Computed values

Q: What does PET-OMat-S (machine-learned potential) give for Ca2CuNi2 (Immm)?
A: The lowest optical phonon at the zone centre (negative if imaginary) is 117.2 cm⁻¹.

Task: estimate the GW (G0W0@r²SCAN) result for Cu3AlGa2O6 (C2/m).
Answer: calculated smallest direct gap 2.719 eV

Task: estimate the rVV10 result for LaSc2F3At6 (Cm).
Answer: volume 29.4 Å³/atom

Task: estimate the DFT-PBEsol result for Mg8SnGe3 (Pm-3m).
Answer: shear modulus (Hill average) 38.10 GPa, Young's modulus (Hill average) 91.37 GPa, highest zone-centre vibration of the computed cell 326.6 cm⁻¹, energy of mixing from Mg2Ge and Mg2Sn in the Fm-3m structure 11.87 meV/atom, Poisson's ratio (Hill average) 0.199 and longitudinal speed of sound in a polycrystal 5.563 km/s

Task: estimate the GAM result for 3R-MoSSe (R3m) ((0001) biaxial strain, ε∥ = +1.5%, ε⊥ = 0).
Answer: calculated band gap 0.72 eV
As measured, MoSSe (P3m1) has an optical gap of 1.78 eV (film, 1 layer, 0 K, photoluminescence of the neutral exciton).

Task: estimate the r²SCAN+D3(BJ) result for AsSeBr (P3m1).
Answer: hole mass (harmonic mean over directions) 0.717 m_e

Task: estimate the DFT (LDA) result for NaCaSb (F-43m).
Answer: calculated band gap 1.60 eV

Q: What does DD-RSH-CAM give for CsYSSe (R3m)?
A: The calculated band gap is 3.41 eV.

Task: estimate the hybrid DFT (HSE06) result for RuCo2Ga (Fm-3m) (on the lattice of FeCo2Ga).
Answer: lowest optical phonon at the zone centre (negative if imaginary) 120.5 cm⁻¹

Q: What does DFT-PBEsol give for CsRbH4N2 (Pm) (-1.5% biaxial strain in the (001) plane) (remark: without LO-TO splitting)?
A: The highest zone-center phonon frequency is 3345 cm-1.

Q: What does hybrid DFT (HSE06) give for Cs2NaInBr2Cl4 (I4/mmm)?
A: The calculated band gap is 3.92 eV.

Q: What does MACE-MPA-0 (machine-learned potential) give for tetragonal perovskite PbTiO3 (+4.5% (110) biaxial strain) (remark: doubtful: it relaxed to a cell whose proportions differ from the given one's by over 8%)?
A: The energy relative to the unstrained cell is 28.52 meV/atom and the mean in-plane stress, positive in tension is 6.534 GPa.